First-principles data

Within rMGGAC, MgZnO$_{2}$ (Pmmn, No. 59) is found to have a calculated smallest direct gap of 3.753 eV. Experiment gives MgZnO2 (alloy, P63mc) a band gap of 4.5 eV (film).